DFT results

Crystal & Space group & Case & Functional & Remark & Result & measured \\
\hline
HgZnSSe & Pm & (010) surface, 6.0 Å film & GGA-PBEsol & - & calculated VBM–CBM gap 1.57 eV & - \\
Ag4Cu & C2/m, no. 12 & (100) surface, 9.4-Å-thick slab & r²SCAN & doubtful: the k-mesh, or the interpolation on it, may be too coarse & WF 4.11 eV & - \\
magnesium tin nitride (MgSnN2) & - & film with its surfaces parallel to the (100) planes, approximately 9 Å in thickness, {10-10}-oriented with respect to the parent hexagonal axes & r²SCAN & - & calculated VBM–CBM gap 0.49 eV & - \\
Fe8Si & I4/mmm, no. 139 & (101) surface, 12.5-Å-thick slab & GGA-PBEsol & - & N(E) within ~0.2 eV of EF 1.042 states/eV per atom; spin polarization around the Fermi energy -15.61 %; highest spin magnetic moment among all atomic sites 2.698 μB & - \\
Mg2PN3 & Cmc2_1, no. 36 & substitutional cobalt on the phosphorus site (Co_P), dopant: Co, 12.5% & r2SCAN+rVV10 & doubtful & calculated max. energy gap near EF 2.478 eV & undoped Mg2PN3 (Cmc21): band gap = 5.0 eV (powder, diffuse reflectance) \\
Ga6P3As2Sb & Pmm2, no. 25 & neutral gallium vacancy (V_Ga) (site 3 of 6), periodic cell with 24 atoms & SCAN+rVV10 & doubtful: the moment doesn't fit the electron count, so bands are partly filled on this k-mesh & total spin magnetic moment of the cell 1.565 μB; highest spin magnetic moment among all atomic sites 0.187 μB & - \\
EuZnSbF & P4/nmm, no. 129 & (101) surface, 7.7-Å-thick slab & HSE & - & calculated VBM–CBM gap 1.13 eV & - \\
Ag3AuAl2 & Amm2, no. 38 & - & WC & - & N(E) within ~0.4 eV of EF 0.236 states/eV per atom & - \\
bismuth telluride (Bi2Te3) & Pnma, no. 62 & nanosheet, layer count 1 & r2SCAN+D3(BJ) & - & E_vac − E_CBM 4.08 eV & Bi2Te3 (R-3m): electron affinity = 5.2 eV \\
Ta2MoGe2Si4 & C2 & (001) surface, 19.8 Å film & HISS+SOC & doubtful: it includes the strain energy of another functional's geometry & surface energy per unit area 2.21 J/m² & - \\
CaYZn4 & Immm & (100) surface, 6.6 Å film & GGA-PBEsol & - & N(E) within ~0.2 eV of EF 0.885 states/eV per atom & - \\
MnSn4Te5 & I4, no. 79 & - & GGA-PBEsol & - & calculated VBM–CBM gap 0.00 eV & - \\
La3SiN3O2 & Fmm2, no. 42 & substitutional selenium on the oxygen site (Se_O) (14-fold site), site fraction 1/8 & LAK & - & calculated max. energy gap near EF 2.272 eV; calculated energy gap between occupied and unoccupied states 2.272 eV & - \\
MgCr3Fe2O8 & R3m, no. 160 & neutral oxygen vacancy (V_O) (next to 2 Cr and 2 Fe), 28-atom cell, μi = μi(pure element) & GGA-PBEsol & - & energy of formation 4.76 eV & - \\
ordered Sn0.25Si0.25Ge0.5 & Pm, no. 6 & neutral antisite tin on the germanium sublattice (Sn_Ge) (next to 3 Ge and 1 Sn), 32-atom cell, μi = μi(pure element) & HSE & doubtful: it includes the strain energy of another functional's geometry & energy of formation 0.04 eV & - \\
Ba2MgBi2 & Cmc2_1, no. 36 & (110) surface, 14.4-Å-thick slab & HSEsol & - & E_vac − E_CBM 2.12 eV & - \\
ZrS2Br2 & - & sheet & r2SCAN+D3(BJ) & - & E_vac − E_CBM 4.54 eV & - \\
TaWGe2Si2 & P4/mmm, no. 123 & neutral antisite silicon on the germanium sublattice (Si_Ge), 24-atom cell, μi = μi(pure element) & GGA-PBEsol & - & energy of formation -0.45 eV & - \\
Ca4FeMnNiC5 & Cm, no. 8 & - & MGGAC & - & N(E) within ~0.4 eV of EF 0.371 states/eV per atom; spin polarization around the Fermi energy -38.11 %; highest spin magnetic moment among all atomic sites 3.120 μB & - \\
Nb2Mo & I4/mmm, no. 139 & (001) surface, 9.7-Å-thick slab & DFT-LDA & doubtful: it includes the strain energy of another functional's geometry & surface energy per unit area 3.00 J/m² & - \\
ordered In0.4Ga0.6P0.8As0.2 & Imm2, no. 44 & - & r²SCAN & - & calculated max. energy gap near EF 1.308 eV; calculated energy gap between occupied and unoccupied states 1.308 eV & - \\
Y3RhGa3Sn2 & P-62m, no. 189 & (10-10) surface, 6.2-Å-thick slab & HSE & doubtful: it includes the strain energy of another functional's geometry & surface energy per unit area 0.99 J/m² & - \\
Ru2Ge3 & P-4c2, no. 116 & substitutional sulfur on the germanium site (S_Ge) (5-fold site), site fraction 1/24 & r²SCAN & - & substitution energy 1.49 eV & - \\
Zr3Fe & Cmcm, no. 63 & (100) surface, 8.1-Å-thick slab & HSEsol & doubtful: the run may have ended in a false, metastable or unconverged electronic or spin state & magnetic moment per atom 0.30 μB per atom & - \\